Simulation summary

MnFeCo6 (Cmmm) / r²SCAN / magnetic moment: 2.16 μB/atom
In<sub>3</sub>Rh<sub>4</sub>Sc (Pmmm), +3% [010] uniaxial strain / MS-B86bl / density of states within about 0.2 eV of the Fermi level: 0.336 states/eV per atom
Ag<sub>2</sub>C<sub>2</sub>N<sub>2</sub>TeSe (P3m1) / SCAN0 / calculated band gap: 3.01 eV
Sc<sub>2</sub>GeSe<sub>4</sub> (P-1) / HSE / formation energy: -1.40 eV/atom
URbO<sub>3</sub>Cl (P2<sub>1</sub>/m), under uniaxial strain of +3% in the [100] direction, other dimensions fixed / r²SCAN / energy relative to the unstrained cell: 2.770 meV/atom / uniaxial stress, positive in tension: 1.345 GPa
Ga<sub>3</sub>Al<sub>3</sub>Mn<sub>2</sub> (Cmm2) / r²SCAN (remark: doubtful: it includes the strain energy of another functional's geometry) / energy relative to the C222 order: 15.03 meV/atom
Ag<sub>2</sub>SiS<sub>3</sub> (P2<sub>1</sub>/c), under biaxial strain of +2% in the (001) plane / GGA-PBEsol / hole mass (harmonic mean over directions): 2.217 m_e / energy relative to the unstrained cell: 2.897 meV/atom / mean in-plane stress, positive in tension: 1.157 GPa
RuNb<sub>7</sub> (I4/mmm) / HSE / elastic constant C33: 308.2 GPa / elastic constant C44: 46.15 GPa / Poisson's ratio (Hill average): 0.364 / longitudinal speed of sound in a polycrystal: 5.578 km/s / transverse speed of sound in a polycrystal: 2.578 km/s / elastic Debye temperature: 335.6 K
Al<sub>5</sub>Co<sub>2</sub>Ti (I4/mmm) / HSE12 / density of states within about 0.2 eV of the Fermi level: 0.223 states/eV per atom
MgAsP (C222), +2.25% [001]/[010] shear strain / GGA-PBEsol / onset of strong absorption (10 per μm): 1.968 eV / reflectance at 589 nm: 40.20 % / refractive index at 589 nm: 4.371 / extinction coefficient at 589 nm: 0.623 / refractive index at 193 nm: 1.215 / extinction coefficient at 193 nm: 2.436
wurtzite InP (P6<sub>3</sub>mc), +2.25% [0001]/[1-100] shear strain / r²SCAN / hole mass (harmonic mean over directions): 0.201 m_e / energy relative to the unstrained cell: 1.155 meV/atom / shear stress: 0.639 GPa [experiment: InP (P63mc): hole mass = 0.25 m_e (nanostructure, in the basal plane, magneto-photoluminescence up to 29 T)]
C<sub>6</sub>H<sub>4</sub>N<sub>2</sub>O<sub>4</sub> (P2<sub>1</sub>/c), pressurized to 3 GPa / HISS / electron effective mass: 1.87 m_e
ScPt5Sb (P4/mmm), +1.2% uniaxial strain along [100] / r²SCAN / calculated band gap: 0.00 eV
Pd<sub>7</sub>Mo (I4/mmm) / PET-MAD-S 1.6 (machine-learned potential) (remark: without LO-TO splitting) / highest zone-center phonon: 219 cm-1
GaCu<sub>2</sub>AgTe<sub>4</sub> (I-42m) / MACE-MPA-0 (machine-learned potential) (remark: without LO-TO splitting) / highest zone-center phonon: 177 cm-1
RhSrO<sub>6</sub>Cl (P312) / SevenNet-0+D3(BJ) (machine-learned potential) (remark: without LO-TO splitting) / highest zone-center phonon: 682 cm-1